Q: What does RPBE give for boron atom occupying an interstitial hole at the Σ3 (112)[1-10] symmetric tilt CSL boundary in CsCl-structure RuAl (one solute atom per 0.87 nm²) (remark: not checked against measurements)?
A: The change in Griffith work of interfacial separation per solute atom (Rice-Wang, negative if embrittling), solute at the energetically preferred site on either fracture surface is -0.42 eV.

Q: What does rev-vdW-DF2 give for O$_{2}$ at the S site of a free-standing CdI2-type (1T) PtS$_{2}$ monolayer (remark: a lower bound, as the guest's own compounds aren't counted; not checked against measurements)?
A: The energy of formation when neutral, platinum-rich, taking oxygen from O$_{2}$ gas is -1.48 eV and the energy of formation when neutral, sulfur-rich, taking oxygen from O$_{2}$ gas is -0.99 eV.

Q: What does PBEsol give for gamma-MoC in P-6m2?
A: The lattice parameter a is 2.892 Å and the cell length c is 2.805 Å.
Experimentally, it has a = 2.901, c = 2.786 Å (hexagonal, diffraction database reference).

Q: What does r2SCAN-D4//PBE0-D3(BJ) give for the gas-phase reaction GaMe2(OMe) → GaHMe2 + HCHO (remark: not checked against measurements; the saddle lies below the separated products)?
A: The Δ‡H at 298 K (one step) is 138.6 kJ mol⁻¹.

Task: estimate the r2SCAN result for O interstitial in an W(110)/amorphous HfO$_{2}$/W(110) stack (3.4 Å inside the electrode from interface 1, 8.8×10¹³ per cm²) (remark: one site in one model; includes a wider rearrangement of the stack; only its sign was checked against measurements).
Answer: shift of the metal/oxide barrier for electrons (positive toward higher effective work function) -0.05 eV

Q: What does HSE06 (partly with r2SCAN force constants) + T-matrix and Boltzmann transport give for In on Ga's site in wurtzite GaN in P63mc (neutral, 1e20 defects/cm³, 300 K, relaxation-time approximation) (remark: the same calculation in r2SCAN missed its lab check)?
A: The frequency up to which the spectral thermal conductivity integrates to 50% of κ$_{lat}$ is 2.3 THz and the MFP at the 50% point of the phonon thermal conductivity accumulation function is 640 nm.

Q: What does ωB97M(2) with measured sublimation enthalpies give for the reaction RuCp2(g) → Ru(s) + 5 C2H2(g) (remark: the same calculation in ωB97M-V missed its lab check)?
A: The reaction enthalpy at 298 K is 10.21 eV.

Q: What does optB88-vdW//PBE0-D3(BJ) give for the gas-phase reaction Al(CH3CH(CH2)CH3)3 → AlH(CH3CH(CH2)CH3)2 + CH3C(CH2)CH3 (remark: the same calculation in ωB97M-V missed its lab check on main-group barriers; the saddle lies below the separated products)?
A: The one-step enthalpy of activation, 298 K is 82.9 kJ mol⁻¹.

Task: estimate the HISS result for a regular O atom near the interface of amorphous Al2O3 on β-Ga2O3(-201) (3.4 Å into the amorphous Al2O3 from interface 2, total charge +1, reaction: O-H → H on another O, sought towards the channel's middle) (remark: one path at one site in one model; the products have a lower arrangement; not checked against measurements).
Answer: energy of the transition state relative to the final state 0.47 eV and reaction energy 0.21 eV

Task: estimate the LAK on r2SCAN geometries result for an O atom (bonded to 3 In and 1 Zn; 3.98 Å from the defect) at interstitial H (charge +1; as a hydroxyl; nearest metals In at 2.6 Å, In at 2.7 Å, Ga at 3.0 Å, Ga at 3.0 Å and Zn at 3.4 Å) in InGaZnO$_{4}$ in the amorphous phase (remark: such values missed their lab check; a learned potential made the glass).
Answer: ¹⁷O C_Q -2.16 MHz

Task: estimate the transition-state theory on rev-vdW-DF2//r2SCAN+rVV10 result for the reaction CoCp2 → CoC5H5* + C5H5* (CoCp2 = bis(cyclopentadienyl)cobalt) on bare copper(111) (0.88 nm² cell, gas at 10 Pa) (remark: this method missed its lab check on sticking probabilities; a higher saddle may lie on the way; with estimated vibrations).
Answer: log10 k$_{fwd}$ (k$_{fwd}$ in s⁻¹, adsorbed reactant) at 250 °C -3.6

Q: What does ωB97M-V//ωB97X-D3(BJ) give for the gas-phase ion-pair dissociation e⁻ + CH$_{2}$FCH$_{2}$ → C$_{2}$H$_{3}$F⁺ + H⁻ + e⁻ (parent molecule: 2-fluoroethyl radical) (remark: not checked against measurements)?
A: The thermochemical threshold at 0 K is 10.68 eV.